{"formula": "MgTaAu6", "sg": "P4/mmm", "xc": "PBEsol", "C33 [GPa]": 175.2, "C44 [GPa]": 49.29, "polycrystalline Poisson's ratio ν (Hill average)": 0.420}
{"formula": "ScRuAl5", "sg": "P4/mmm", "xc": "HSE06", "C33 [GPa]": 189.6, "C44 [GPa]": 85.90, "polycrystalline Poisson's ratio ν (Hill average)": 0.228, "polycrystalline longitudinal elastic wave velocity vl [km/s]": 7.202, "vt (polycrystal) [km/s]": 4.274, "elastic Debye temperature θD [K]": 548.8}
{"formula": "Tl2Se", "sg": "P-3m1", "xc": "PBEsol", "C33 [GPa]": 21.35, "C44 [GPa]": 18.76, "polycrystalline Poisson's ratio ν (Hill average)": 0.299, "polycrystalline longitudinal elastic wave velocity vl [km/s]": 2.006, "vt (polycrystal) [km/s]": 1.074, "elastic Debye temperature θD [K]": 113.9}
{"formula": "TaZr4W5", "sg": "P4/mmm", "xc": "r2SCAN", "C33 [GPa]": 227.0, "C44 [GPa]": 46.09, "polycrystalline Poisson's ratio ν (Hill average)": 0.391, "polycrystalline longitudinal elastic wave velocity vl [km/s]": 4.213, "vt (polycrystal) [km/s]": 1.781, "elastic Debye temperature θD [K]": 227.3}
{"formula": "ordered CuAl0.5In0.5O2", "sg": "R-3m", "xc": "r2SCAN", "C33 [GPa]": 465.8, "C44 [GPa]": 27.27, "polycrystalline Poisson's ratio ν (Hill average)": 0.351, "polycrystalline longitudinal elastic wave velocity vl [km/s]": 6.215, "vt (polycrystal) [km/s]": 2.978, "elastic Debye temperature θD [K]": 438.6}
{"formula": "NbTaGe", "sg": "I4/mmm", "xc": "r2SCAN", "C33 [GPa]": 371.5, "C44 [GPa]": 44.75, "polycrystalline Poisson's ratio ν (Hill average)": 0.362}
{"formula": "RuAgCo2Al4", "sg": "I4/mmm", "xc": "r2SCAN", "C33 [GPa]": 238.4, "C44 [GPa]": 117.6, "polycrystalline Poisson's ratio ν (Hill average)": 0.263, "polycrystalline longitudinal elastic wave velocity vl [km/s]": 6.704, "vt (polycrystal) [km/s]": 3.804, "elastic Debye temperature θD [K]": 537.8}
{"formula": "Al3CoNi", "sg": "P3m1", "xc": "HSE06", "C33 [GPa]": 297.3, "C44 [GPa]": 89.48, "polycrystalline Poisson's ratio ν (Hill average)": 0.255, "polycrystalline longitudinal elastic wave velocity vl [km/s]": 7.319, "vt (polycrystal) [km/s]": 4.196, "elastic Debye temperature θD [K]": 585.2}
{"formula": "WNi4Ag3", "sg": "I4/mmm", "xc": "r2SCAN", "C33 [GPa]": 199.0, "C44 [GPa]": 93.90, "polycrystalline Poisson's ratio ν (Hill average)": 0.331, "polycrystalline longitudinal elastic wave velocity vl [km/s]": 4.754, "vt (polycrystal) [km/s]": 2.391, "elastic Debye temperature θD [K]": 334.8}
{"formula": "KScSSe", "sg": "R3m", "xc": "r2SCAN", "C33 [GPa]": 87.79, "C44 [GPa]": 31.19, "polycrystalline Poisson's ratio ν (Hill average)": 0.235, "polycrystalline longitudinal elastic wave velocity vl [km/s]": 5.267, "vt (polycrystal) [km/s]": 3.100, "elastic Debye temperature θD [K]": 351.8}
{"formula": "ZnAl2Te4 (zinc aluminum telluride)", "sg": "P-42m", "xc": "r2SCAN", "C33 [GPa]": 57.56, "C44 [GPa]": 29.52, "polycrystalline Poisson's ratio ν (Hill average)": 0.251, "polycrystalline longitudinal elastic wave velocity vl [km/s]": 3.780, "vt (polycrystal) [km/s]": 2.180, "elastic Debye temperature θD [K]": 229.9}
{"formula": "ordered Ta0.5Nb0.5S0.5Se1.5", "sg": "P-3m1", "case": "8 GPa", "xc": "r²SCAN+D3(BJ)", "C33 [GPa]": 155.3, "C44 [GPa]": 10.64, "polycrystalline Poisson's ratio ν (Hill average)": 0.350}
{"formula": "Ni4BPb", "sg": "P4/mmm", "xc": "PBEsol", "C33 [GPa]": 250.6, "C44 [GPa]": 33.26, "polycrystalline Poisson's ratio ν (Hill average)": 0.364, "polycrystalline longitudinal elastic wave velocity vl [km/s]": 4.752, "vt (polycrystal) [km/s]": 2.198, "elastic Debye temperature θD [K]": 316.1}
{"formula": "VMnCo6", "sg": "P-6m2", "xc": "PBEsol", "C33 [GPa]": 570.4, "C44 [GPa]": 128.3, "polycrystalline Poisson's ratio ν (Hill average)": 0.274, "polycrystalline longitudinal elastic wave velocity vl [km/s]": 7.275, "vt (polycrystal) [km/s]": 4.061, "elastic Debye temperature θD [K]": 621.4}
{"formula": "HfW2", "sg": "P63/mmc", "xc": "HSE06", "C33 [GPa]": 378.0, "C44 [GPa]": 87.71, "polycrystalline Poisson's ratio ν (Hill average)": 0.308, "polycrystalline longitudinal elastic wave velocity vl [km/s]": 4.748, "vt (polycrystal) [km/s]": 2.502, "elastic Debye temperature θD [K]": 316.6}
{"formula": "La2SnN2Se2", "sg": "I4/mmm", "xc": "PBEsol", "C33 [GPa]": 128.7, "C44 [GPa]": 39.97, "polycrystalline Poisson's ratio ν (Hill average)": 0.255, "polycrystalline longitudinal elastic wave velocity vl [km/s]": 4.904, "vt (polycrystal) [km/s]": 2.811, "elastic Debye temperature θD [K]": 345.8}
{"formula": "CTe2", "sg": "P42/mnm", "case": "at 0.5 GPa", "xc": "r²SCAN+D3(BJ)", "C33 [GPa]": 12.85, "C44 [GPa]": 5.24, "polycrystalline Poisson's ratio ν (Hill average)": 0.360}
{"formula": "CsRbZnFeH6", "sg": "P3m1", "xc": "PBEsol", "C33 [GPa]": 159.5, "C44 [GPa]": 8.49, "polycrystalline Poisson's ratio ν (Hill average)": 0.260, "polycrystalline longitudinal elastic wave velocity vl [km/s]": 3.506, "vt (polycrystal) [km/s]": 1.998, "elastic Debye temperature θD [K]": 271.9}
{"formula": "LaY4", "sg": "R-3m", "xc": "r2SCAN", "C33 [GPa]": 69.52, "C44 [GPa]": 14.76, "polycrystalline Poisson's ratio ν (Hill average)": 0.287, "polycrystalline longitudinal elastic wave velocity vl [km/s]": 3.456, "vt (polycrystal) [km/s]": 1.889, "elastic Debye temperature θD [K]": 193.7}
{"formula": "CaIn2As2", "sg": "P63/mmc", "xc": "r2SCAN", "C33 [GPa]": 99.61, "C44 [GPa]": 30.74, "polycrystalline Poisson's ratio ν (Hill average)": 0.234, "polycrystalline longitudinal elastic wave velocity vl [km/s]": 4.371, "vt (polycrystal) [km/s]": 2.577, "elastic Debye temperature θD [K]": 283.7}
{"formula": "Nb3TiSi2Sn2", "sg": "P3m1", "xc": "PBEsol", "C33 [GPa]": 192.4, "C44 [GPa]": 130.3, "polycrystalline Poisson's ratio ν (Hill average)": 0.294, "polycrystalline longitudinal elastic wave velocity vl [km/s]": 5.585, "vt (polycrystal) [km/s]": 3.017, "elastic Debye temperature θD [K]": 378.5}
{"formula": "CO2 (carbon dioxide)", "sg": "P42/mnm", "xc": "HSE06+D3", "C33 [GPa]": 11.15, "C44 [GPa]": 6.39, "polycrystalline Poisson's ratio ν (Hill average)": 0.306, "experiment": "CO2 (Pa-3): Poisson's ratio = 0.26 (80 K)"}
{"formula": "NiAg7", "sg": "Fm-3m", "xc": "r2SCAN", "C33 [GPa]": 136.6, "C44 [GPa]": 54.79, "max. Γ phonon freq. (computed cell) [cm⁻¹]": 192.0, "polycrystalline Poisson's ratio ν (Hill average)": 0.358, "polycrystalline longitudinal elastic wave velocity vl [km/s]": 3.956, "vt (polycrystal) [km/s]": 1.860}
{"formula": "Sc4AgNi2Hg", "sg": "R-3m", "xc": "PBEsol", "C33 [GPa]": 150.4, "C44 [GPa]": 31.04, "polycrystalline Poisson's ratio ν (Hill average)": 0.360, "polycrystalline longitudinal elastic wave velocity vl [km/s]": 4.555, "vt (polycrystal) [km/s]": 2.131, "elastic Debye temperature θD [K]": 273.8}
{"formula": "CsRhS2", "sg": "R3m", "xc": "r2SCAN", "C33 [GPa]": 110.8, "C44 [GPa]": 30.24, "polycrystalline Poisson's ratio ν (Hill average)": 0.272, "polycrystalline longitudinal elastic wave velocity vl [km/s]": 4.637, "vt (polycrystal) [km/s]": 2.594, "elastic Debye temperature θD [K]": 304.4}
{"formula": "Sc4PtNi2Sn", "sg": "R-3m", "case": "with the lattice vectors of Sc4PtNi2Ga", "xc": "r2SCAN", "C33 [GPa]": 215.1, "C44 [GPa]": 36.10, "polycrystalline Poisson's ratio ν (Hill average)": 0.373, "polycrystalline longitudinal elastic wave velocity vl [km/s]": 5.053, "vt (polycrystal) [km/s]": 2.274, "elastic Debye temperature θD [K]": 297.1}
{"formula": "LiGaGeSe4", "sg": "I-4", "xc": "PBEsol", "C33 [GPa]": 47.35, "C44 [GPa]": 26.96, "polycrystalline Poisson's ratio ν (Hill average)": 0.259, "polycrystalline longitudinal elastic wave velocity vl [km/s]": 3.304, "vt (polycrystal) [km/s]": 1.885, "elastic Debye temperature θD [K]": 215.6}
{"formula": "Mo2CrTaN4", "sg": "P-3m1", "case": "with the lattice vectors of Mo2CrRuN4", "xc": "PBEsol", "C33 [GPa]": 888.8, "C44 [GPa]": 262.0, "polycrystalline Poisson's ratio ν (Hill average)": 0.253, "polycrystalline longitudinal elastic wave velocity vl [km/s]": 8.328, "vt (polycrystal) [km/s]": 4.791, "elastic Debye temperature θD [K]": 752.7}
{"formula": "LaLuSb2", "sg": "P4/mmm", "xc": "r2SCAN", "C33 [GPa]": 143.4, "C44 [GPa]": 25.02, "polycrystalline Poisson's ratio ν (Hill average)": 0.244, "polycrystalline longitudinal elastic wave velocity vl [km/s]": 3.865, "vt (polycrystal) [km/s]": 2.250, "elastic Debye temperature θD [K]": 234.2}
{"formula": "Ti4Mn", "sg": "I4/m", "xc": "HSE06", "C33 [GPa]": 306.1, "C44 [GPa]": 60.02, "polycrystalline Poisson's ratio ν (Hill average)": 0.311, "polycrystalline longitudinal elastic wave velocity vl [km/s]": 6.475, "vt (polycrystal) [km/s]": 3.393, "elastic Debye temperature θD [K]": 452.3}
{"formula": "MgSn2P2", "sg": "R-3m", "xc": "PBEsol", "C33 [GPa]": 80.04, "C44 [GPa]": 38.72, "polycrystalline Poisson's ratio ν (Hill average)": 0.274, "polycrystalline longitudinal elastic wave velocity vl [km/s]": 4.512, "vt (polycrystal) [km/s]": 2.516, "elastic Debye temperature θD [K]": 298.4}
{"formula": "ZrCoGe2", "sg": "P4/nmm", "xc": "r2SCAN", "C33 [GPa]": 188.9, "C44 [GPa]": 103.2, "polycrystalline Poisson's ratio ν (Hill average)": 0.239, "polycrystalline longitudinal elastic wave velocity vl [km/s]": 5.757, "vt (polycrystal) [km/s]": 3.373, "elastic Debye temperature θD [K]": 441.9}